Calculated properties

GGA-PBEsol predicts that the point defect Fe_Ru in Ta2W2Ru (I4/mmm) (substituted fraction x = 1/5) has a density of states N(E) averaged over approximately EF ± 0.4 eV of 0.588 states/eV per atom, a spin polarization P close to the Fermi level of 8.17 %, a net μ_spin per cell of 1.76 Bohr magnetons and a largest atomic spin magnetic moment of 1.714 Bohr magnetons.
GGA-PBEsol gives Zr6RhBi2 (P-62m) a density of states N(E) averaged over approximately EF ± 0.4 eV of 0.845 states/eV per atom.
GGA-PBEsol gives the point defect Cu_Ag^{×} in AgCuZn2 (I-4m2) (36 atoms per supercell) a density of states N(E) averaged over approximately EF ± 0.4 eV of 0.229 states/eV per atom.
LDA predicts that a neutral Zr vacancy (next to 4 Se and 2 Te) in Zr2Ti2Se5Te3 (P1) (36-atom cell) has a density of states N(E) averaged over approximately EF ± 0.4 eV of 0.378 states/eV per atom.
GGA-PBEsol predicts that the point defect C_B in Sc2NbB6 (P6/mmm) (16.7% C doping) (remark: doubtful: the average over energy may be far from the value at the Fermi level itself, and can even change the other way) has a density of states N(E) averaged over approximately EF ± 0.4 eV of 0.130 states/eV per atom.
GGA-PBEsol gives the point defect Mo_Pt in orthorhombic platinum silicide (Pnma) (substituted fraction x = 1/16) a density of states N(E) averaged over approximately EF ± 0.4 eV of 0.253 states/eV per atom.
HSE predicts that the point defect P_Se (3-fold site) in LaRh6Se8 (R-3) (substituted fraction x = 1/16) has a density of states N(E) averaged over approximately EF ± 0.4 eV of 0.330 states/eV per atom.
BEEF-vdW predicts that the point defect Ti_Sc in NiAs-type scandium monotelluride (P6_3/mmc) (substituted fraction x = 1/18) has a density of states N(E) averaged over approximately EF ± 0.4 eV of 0.861 states/eV per atom, a spin polarization P close to the Fermi level of 3.36 %, a net μ_spin per cell of 1.916 Bohr magnetons and a largest atomic spin magnetic moment of 1.387 Bohr magnetons.
HISS predicts that the point defect Ti_V (site 1 of 3) in V5Rh4Pd (P4/mmm) (10% Ti doping) (remark: doubtful: the cell isn't fully relaxed) has a density of states N(E) averaged over approximately EF ± 0.4 eV of 0.683 states/eV per atom.
WC gives ZnRu15Si16 (Fm-3m) a density of states N(E) averaged over approximately EF ± 0.4 eV of 0.226 states/eV per atom.
r²SCAN predicts that Pt2NiSi4 (R-3m) has a density of states N(E) averaged over approximately EF ± 0.4 eV of 0.329 states/eV per atom.
mBEEF gives the point defect Ge_Si (5-fold site) in ThOsSi3 (I4mm) (6.67% Ge doping) a density of states N(E) averaged over approximately EF ± 0.4 eV of 0.347 states/eV per atom.
r2SCAN+rVV10 predicts that the point defect Pb_In (site 3 of 5) in Ca3In12Sn (P4/mmm) (substituted fraction x = 1/24) has a density of states N(E) averaged over approximately EF ± 0.4 eV of 0.451 states/eV per atom.
GGA-PBEsol gives SrPd2SnAs (P4/nmm) (remark: doubtful: it relaxed to a cell whose proportions differ from the given one's by over 8%) a density of states N(E) averaged over approximately EF ± 0.4 eV of 0.490 states/eV per atom.
GGA-PBEsol gives CoCu2In3 (C2/m) a density of states N(E) averaged over approximately EF ± 0.4 eV of 0.406 states/eV per atom.
LDA predicts that Ca2CoNiN2 (Pmmm) has a density of states N(E) averaged over approximately EF ± 0.4 eV of 0.627 states/eV per atom.
r²SCAN predicts that the point defect V_As^{×} (next to 3 Al and 3 In) in ordered In0.75Al0.25As (R-3m) (32 atoms per supercell) (remark: doubtful) has a density of states N(E) averaged over approximately EF ± 0.4 eV of 0.354 states/eV per atom.
GGA-PBEsol gives the point defect V_N^{×} (site 5 of 6) in Cr3HfTi2N6 (P3m1) (48 atoms per supercell) a density of states N(E) averaged over approximately EF ± 0.4 eV of 0.471 states/eV per atom, a spin polarization P close to the Fermi level of 17.91 %, a net μ_spin per cell of 24.68 Bohr magnetons and a largest atomic spin magnetic moment of 2.126 Bohr magnetons.
optB86b-vdW gives Mg14GaSn (Amm2) a density of states N(E) averaged over approximately EF ± 0.4 eV of 0.385 states/eV per atom.
r²SCAN gives Ag2Cu3Al2 (P3m1) a density of states N(E) averaged over approximately EF ± 0.4 eV of 0.225 states/eV per atom.
HSE gives VMo2CrN4 (P-6m2) a density of states N(E) averaged over approximately EF ± 0.4 eV of 0.355 states/eV per atom.
GGA-PBEsol predicts that the point defect V_La^{×} (8-fold site) in La3Au8Al3 (P-1) (28 atoms per supercell) has a density of states N(E) averaged over approximately EF ± 0.4 eV of 0.499 states/eV per atom.
r²SCAN gives the point defect As_Ge (site 2 of 3) in IrGe4 (P3_121) (substituted fraction x = 1/24) a density of states N(E) averaged over approximately EF ± 0.4 eV of 0.190 states/eV per atom.
BEEF-vdW gives Sr3MnSnO7 (I4mm) (remark: not the ground state) a density of states N(E) averaged over approximately EF ± 0.4 eV of 0.335 states/eV per atom, a spin polarization P close to the Fermi level of 50.04 % and a largest atomic spin magnetic moment of 2.688 Bohr magnetons.
GGA-PBEsol gives Bi substituting for Cu in Cu (Fm-3m) (1 in 27) (remark: doubtful) a density of states N(E) averaged over approximately EF ± 0.4 eV of 0.326 states/eV per atom.
r²SCAN predicts that CoPtNiSi6 (P3m1) has a density of states N(E) averaged over approximately EF ± 0.4 eV of 0.163 states/eV per atom.
HSE gives the point defect Ti_Nb in beta-niobium subcarbide (substituted fraction x = 1/18) a density of states N(E) averaged over approximately EF ± 0.4 eV of 0.377 states/eV per atom.
BEEF-vdW predicts that the point defect Zn_Pt in Pt2NiAl3 (P-4m2) (substituted fraction x = 1/8) has a density of states N(E) averaged over approximately EF ± 0.4 eV of 0.520 states/eV per atom.
r²SCAN predicts that PtNiGa (P-1) has a density of states N(E) averaged over approximately EF ± 0.4 eV of 0.499 states/eV per atom.
GGA-PBEsol gives AuCu3-type UPb3 (Pm-3m) (remark: not the ground state) a density of states N(E) averaged over approximately EF ± 0.4 eV of 2.034 states/eV per atom, a spin polarization P close to the Fermi level of 62.97 % and a largest atomic spin magnetic moment of 2.252 Bohr magnetons. In the lab, UPb3 (Pm-3m) shows an ordered moment of 1.7 μB (for U, roughly).
HSE predicts that La3Ga6SiGe5 (R3) has a density of states N(E) averaged over approximately EF ± 0.4 eV of 0.274 states/eV per atom and a ΔE_mix vs. P-3m1 LaGa2Ge2 and P-3m1 LaGa2Si2 of -0.144 meV per atom.
optB88-vdW predicts that a neutral Sc vacancy in ScTi2Ru3 (P4/mmm) (54-atom cell) (remark: doubtful) has a density of states N(E) averaged over approximately EF ± 0.4 eV of 0.454 states/eV per atom.